DFT results

| crystal | symmetry | system | lab value | method | remark | result |
|---|---|---|---|---|---|---|
| zincblende strontium oxide | - | - | SrO (Fm-3m): highest zone-centre phonon 224.2 cm⁻¹ (TO mode) | DFT-HSE06 | without LO-TO splitting | highest phonon wavenumber at q = 0 (without LO–TO splitting) 323 cm⁻¹ |
| PtPd | I4_1/amd | - | - | DFT-r2SCAN | - | ρph(300 K) in the ab plane 14.38 μΩ cm; phonon contribution to the c-axis resistivity at room temperature 21.29 μΩ cm; EPC constant λ 0.533; mean free path of electrons at room temperature 4.721 nm |
| t-selenium | - | - | volume 27.10 Å³/atom (diffraction) | r²SCAN+D3(BJ)+SOC | - | cell volume per atom 27.1 A^3/atom |
| CsRbNiO2 | Cmcm | - | - | DFT (LDA) | - | formation energy -1.23 eV/atom |
| MgZnO2 | P-4m2 | -4.5% biaxial strain in the (001) plane | MgZnO2 (alloy, P63mc): band gap 4.5 eV (film) | DFT-HSE06 | - | calculated min. direct gap 3.396 eV |
| InAl2PAs2 | I-4m2 | at 3 GPa | - | DFT-r2SCAN | - | cell volume per atom 22.8 A^3/atom |
| CaNiLiGa | R3m | on the lattice of SrNiLiGa | - | DFT-PBEsol | - | lowest ω_opt(Γ) (< 0 if imaginary) 113.6 cm⁻¹ |
| NiPt3Si8 | Pm-3m | - | - | r²SCAN+rVV10 | - | DOS near EF (about ±0.4 eV) 0.279 states/eV per atom |
| Sc2CuO4 | P4/ncc | - | - | DFT-HSE06 | not the ground state | cell volume per atom 11.2 A^3/atom |
| Na3Ag3Sb2 | R-3m | -1% uniaxial strain along [0001] | - | DFT-r2SCAN | - | lowest ω_opt(Γ) (< 0 if imaginary) 43.18 cm⁻¹ |
| RbK2Cu3AsP | R3m | - | - | OFR2 | - | directionally averaged hole effective mass (harmonic mean) 0.766 m_0; ΔE_mix vs. R-3m RbK2Cu3As2 and R-3m RbK2Cu3P2 0.505 meV/atom |
| CaCuAgSi2 | I-4m2 | - | - | AM05 | doubtful: it includes the strain energy of another functional's geometry | formation energy -0.36 eV/atom |
| CaAg2TiS4 | I-4 | - | - | DFT (LDA) | doubtful: it includes the strain energy of another functional's geometry | formation energy -1.01 eV/atom |
| IrCu | R-3m | - | - | optB88-vdW | - | formation energy 0.09 eV/atom |
| Ga3B4P7 | I-4m2 | - | - | DFT-PBEsol | doubtful: the gap is so narrow that the bands may be inverted | directionally averaged hole effective mass (harmonic mean) 0.244 m_0 |
| RbMgSbI6 | P312 | - | - | RS-DDH | - | calculated min. direct gap 3.868 eV |
| NaLiS | P4/nmm | - | - | DFT-PBEsol | - | electron effective mass m* 0.31 m_0 |
| ZrCo2P2 | P-3m1 | - | - | PBEsol+DMFT | - | largest persistent d-electron local moment in the paramagnet 0.141 μ_B; maximum equal-time d-shell moment 1.384 μ_B; ratio of the quasiparticle effective mass to the band mass 1.232 |
| mercuric iodide | Cmc2_1 | - | volume 40.75 Å³/atom (diffraction) | r²SCAN+D3(BJ) | - | cell volume per atom 40.3 A^3/atom |
| cadmium diphosphide | I4_122 | - | - | PET-OMAD-S (machine-learned potential) | - | formation energy -0.11 eV/atom |
| LaLuAg2O2 | Imma | - | - | DFT-r2SCAN | - | average distance from Lu to its 4 nearest neighbors 2.173 Å |
| MgLa2Al | Fm-3m | - | - | DFT (LDA) | - | elastic modulus C44 45.31 GPa; Poisson's ratio νH in the Hill approximation 0.258; longitudinal wave velocity of the polycrystalline aggregate 4.053 km/s; aggregate shear-wave velocity VS 2.315 km/s; Debye temperature from elastic constants 255.7 K |
| In2SbBi | I-42d | - | - | PET-OMAD-S (machine-learned potential) | without LO-TO splitting | highest phonon wavenumber at q = 0 (without LO–TO splitting) 171 cm⁻¹ |
| Sn2Ge3S2Te3 | Cm | - | - | DFT-HSE06 | - | formation energy -0.16 eV/atom |